DFT results

crystal; space group; system; theory; remark; formation enthalpy [eV atom⁻¹]; measured
lithium calcium osmium oxide (LiCa3OsO6); R-3c; -; HSEsol; -; -2.42; -
titanium bromide (TiBr2); P-3m1; geometry from r2SCAN+U with rVV10 dispersion; RPA; from hcp Ti; -1.28; formation enthalpy = -398 kJ/mol (CdI2 type)
YNiAl; P-62m; -; MACE-MPA-0 (a learned potential that was trained on PBE), at its own relaxed structure and not DFT's; -; -0.60; -
Fe2P-type Pt2Ge; -; -; SCAN; -; -0.42; -
chromium chloride (CrCl2); Pnnm; -; PBE+D3; D3 may have made this false; -1.07; formation enthalpy = -94.5 kcal/mol (orthorhombic, 298 K)
Heusler MnRu2Si; Fm-3m; -; revTPSS; -; -0.55; -
C15 Al2Yb; -; -; PBE0; -; -0.38; -
farringtonite Mg3(PO4)2; P21/c; -; optB88-vdW; -; -2.83; formation enthalpy = -3780 kJ/mol (powder, 298 K, tabulated thermochemical value)
Zr-Ag compound Zr2Ag; I4/mmm; -; revPBE+D3; -; -0.11; -
K3B6O10Br; R3m; -; optB88-vdW; -; -2.55; -
chalcopyrite MnGeAs2; -; -; optB86b-vdW; -; 0.05; -
Ba3InS4Cl; I4/mcm; -; LAK; -; -2.14; -
vysotskite (PdS); P42/m; -; BLYP; -; -0.35; formation enthalpy = -75 kJ/mol
Ag2KPS4; I-42m; -; DFT-r2SCAN; -; -0.60; -
distorted inverse spinel VCuLiO4; -; -; r²SCAN0; -; -2.12; -
1T-TiTe2; -; -; RPBE; it relaxed far from the starting structure; -0.71; formation enthalpy = -50.9 kcal/mol
spinel CdCr2S4; Fd-3m; -; BEEF-vdW; -; -0.76; -
paraelectric SbSI; Pnma; -; vdW-DF-cx; -; -0.36; SbSI (phase not stated): formation enthalpy = -25.4 kcal/mol (vapour pressure measurement)
zinc-blende CdTe; -; -; r²SCAN+rVV10; -; -0.52; formation enthalpy = -92.5 kJ/mol, or -0.479 eV/atom (single crystal, 298 K)
Cu2MnIn; Fm-3m; -; DFT-PBEsol; -; 0.12; -
CsCl-type CsBr; Pm-3m; -; MS2; -; -1.88; formation enthalpy = -395 kJ/mol (298 K)
HoAu2; I4/mmm; -; revPBE; -; -0.88; -
cotunnite-type SrH2; Pnma; -; revPBE; -; -0.47; formation enthalpy = -177 kJ/mol, or -0.611 eV/atom (α, PbCl2 type, 298 K)
BaCuSeF; P4/nmm; -; DFT-PBEsol; -; -2.05; -
cerium silicide (CeSi); Pnma; -; BEEF-vdW; -; -0.67; -
monoclinic CuF2; -; -; LAK; -; -2.09; formation enthalpy = -542.7 kJ/mol (298 K)
delta-Ni3Nb; -; -; optB88-vdW; -; -0.33; formation enthalpy = -130 kJ/mol, or -0.33 eV per atom (give or take 0.049, by calorimetry)
potassium silver vanadium sulfide (K2AgVS4); Fddd; -; BLYP; -; -1.07; -
rhombohedral TiF3; -; -; DFT-r2SCAN; -; -3.65; formation enthalpy = -1435 kJ/mol (298 K)
spinel Co3O4; -; -; optB86b-vdW; -; -1.18; formation enthalpy = -891 kJ/mol (298 K)
benitoite-type TiBaSi3O9; -; -; vdW-DF3-opt2; -; -3.11; -
Cs3Sb2Br9; P-3m1; -; r²SCAN+D3; -; -1.35; -